Simulation summary

DFT (PBEsol) run on tetragonal Ni3Fe2Mn in P4/mmm, (001)-plane biaxial strain: -0.5% finished: total magnetic moment per atom = 1.28 μ_B/atom
DFT (PBE) run on MnSnN2 in C2/m, +0.8% biaxial strain in the (010) plane finished: total magnetic moment per atom = 0.00 μ_B/atom
PBE+U run on orthorhombic VHfO4 in Cmmm, -1.5% uniaxial strain parallel to [001] finished: total magnetic moment per atom = 0.17 μ_B/atom
PBE+U run on cubic FeInO3 in Pm-3m, same cell size and shape as LaFeO3 finished: total magnetic moment per atom = 0.89 μ_B/atom
DFT (PBEsol) run on tetragonal LiAsCr4O8 in I-4m2 finished: total magnetic moment per atom = 0.00 μ_B/atom
DFT (PBEsol) run on tetragonal Ni6FeMn in P4/mmm, (110)-plane biaxial strain: -2.25% finished: total magnetic moment per atom = 1.17 μ_B/atom
AM05 run on MnRu3Pt2Pd2 in Pmmm (remark: not the ground state) finished: total magnetic moment per atom = 0.15 μ_B/atom
DFT-LDA run on hexagonal CoMnSi in P6_3/mmc finished: total magnetic moment per atom = 0.76 μ_B/atom
DFT (PBEsol) run on orthorhombic CoFe3 in Cmmm, +1.6% uniaxial strain parallel to [100] finished: total magnetic moment per atom = 2.24 μ_B/atom [experiment: unstrained Fe0.75Co0.25 (alloy, Im-3m): saturation moment per atom = 2.45 μB (magnetization)]
r2SCAN meta-GGA run on Co3Au5 in P4mm finished: total magnetic moment per atom = 0.74 μ_B/atom
SCAN run on Ni3Ag4 in I4/mmm finished: total magnetic moment per atom = 0.21 μ_B/atom
DFT (PBE) run on CdCoO3 in P4/mmm, started as P4/mbm finished: total magnetic moment per atom = 0.46 μ_B/atom
PBE+U run on orthorhombic NiCrZnO4 in Imma finished: total magnetic moment per atom = 0.57 μ_B/atom
DFT (PBE) run on TiPtTe4 in P2/m finished: total magnetic moment per atom = 0.04 μ_B/atom
vdW-DF-cx run on trigonal CoFeMn in P3m1, +0.8% uniaxial strain parallel to [11-20] finished: total magnetic moment per atom = 0.07 μ_B/atom
r2SCAN meta-GGA run on orthorhombic Co3Rh in Cmmm, (010)-plane biaxial strain: +1.6% finished: total magnetic moment per atom = 1.69 μ_B/atom